Calculated properties

Sr5Mn5O13(310) surface (P4/m)
functional: r2SCAN+rVV10
surface energy: 1.48 J/m²

MgZn15Ga8O16N8 (P1)
functional: B3LYP
calculated band gap with spin-orbit coupling: 2.93 eV
density: 5.51 g/cm³
energy above competing phases: 24 meV/atom

Rh4ZnAl3 (Pmmm)
functional: r2SCAN meta-GGA
volume: 13.2 Å³ per atom

orthorhombic lanthanum gallate, Zn_i
functional: the study of a defect (r2SCAN, against HSE06's band edges)
defect's formation energy in mid-gap, under the growth that favours it: 4.18 eV
interstitial's formation energy in mid-gap, from its element: 4.18 eV

SnGe7Si16S48 (C2)
functional: r2SCANh
formation energy: -0.59 eV per atom

Fe13Zn3 (Amm2)
functional: r2SCAN meta-GGA
bulk modulus: 154 GPa

Cu8Zn7Mo12O48 (P1)
functional: r2SCAN meta-GGA
bulk modulus: 72 GPa

ZrTc2 (P6_3/mmc)
functional: r2SCAN meta-GGA
shear modulus: 34 GPa
Young's modulus: 98 GPa

Sr7Zr(BO3)6 (R-3)
functional: r2SCAN meta-GGA
formation energy: -3.12 eV per atom

Sc2MgC (R-3m), no spin
functional: r2SCAN meta-GGA
density: 2.72 g/cm³
cohesive energy: 4.79 eV/atom
states at Fermi level: 0.683 per eV per atom

Sr3Sc4O9(01-15) surface (R3)
functional: r2SCAN meta-GGA
surface energy: 1.19 J/m²

TaSi (Pnma)
functional: r2SCAN meta-GGA
formation energy: -0.43 eV per atom

Zr5Ge2Te2 (Cmce)
functional: r2SCAN+rVV10
shear modulus: 59 GPa
Young's modulus: 150 GPa

Ir6Al19 (C2/m)
functional: r2SCAN meta-GGA
volume: 15.8 Å³ per atom

zinc aluminate spinel(100) surface (Fd-3m)
functional: r2SCAN+rVV10
semilocal electron affinity: 1.79 eV
semilocal ionisation energy: 6.56 eV

MnWN2(001) surface (Pbcm)
functional: r2SCAN meta-GGA
remark: on (001), with the saddle 0.41 eV below the gas
barrier to splitting gaseous H2 in r2SCAN: 0 eV

Ba2InRuO6 (P-3m1)
functional: r2SCAN meta-GGA
lowest optical vibration at Γ: -79 cm⁻¹
highest vibration at Γ, without the longitudinal shift: 796 cm⁻¹

HfMoNi6 (P-6m2)
functional: r2SCAN meta-GGA
bulk modulus: 225 GPa

Y2Ni (C2/m)
functional: r2SCAN meta-GGA
shear modulus: 25 GPa
Young's modulus: 66 GPa

BiMn7O12 (Im-3)
functional: r2SCAN meta-GGA
calculated band gap: 0.00 eV

PrLuSe3 (Cmcm)
functional: HSE06 hybrid DFT
remark: 4f levels left out
calculated band gap: 1.08 eV
observed: optical gap 1.56 eV (at an unstated temperature, by diffuse reflectance)

SmAu2Zn9 (I4_1/amd)
functional: r2SCAN meta-GGA
remark: 4f moments left out
magnetic moment: 0.00 μB per atom

Mg8Mn3O11(10-122) surface (R-3m)
functional: r2SCAN+U+rVV10
semilocal electron affinity: 0.76 eV
semilocal ionisation energy: 4.02 eV

SrTe3O8 (P4_2/m)
functional: G0W0@r2SCAN, before the exciton
calculated band gap by G0W0, before the exciton: 4.35 eV

NiAs-type niobium monosulfide(20-21) surface
functional: r2SCAN+rVV10
surface energy: 1.28 J/m²

Ge4Se9 (Pca2_1)
functional: an optimally tuned hybrid with spin-orbit coupling
calculated band gap: 2.86 eV

Zn3Ga2Se6 (P3m1)
functional: r2SCAN+rVV10
bulk modulus: 58 GPa

γ-MoNi3(100) surface, no spin
functional: r2SCAN+rVV10
work function: 5.17 eV

SnC6P2H18Cl4 (P2_1/c)
functional: DD-r2SCANH with spin-orbit coupling
excess of the least direct gap over the band gap by DD-r2SCANH: 0.00 eV

CaPb16Zn3Ti4Nb8O48(010) surface (Cm)
functional: r2SCAN meta-GGA
surface energy: 0.75 J/m²

Ag2BiGa2Al7S16 (C2)
functional: HSE06 hybrid DFT
magnetic moment: 0.00 μB per atom

Mg4PtCu(211) surface (I422)
functional: r2SCAN meta-GGA
surface energy: 1.09 J/m²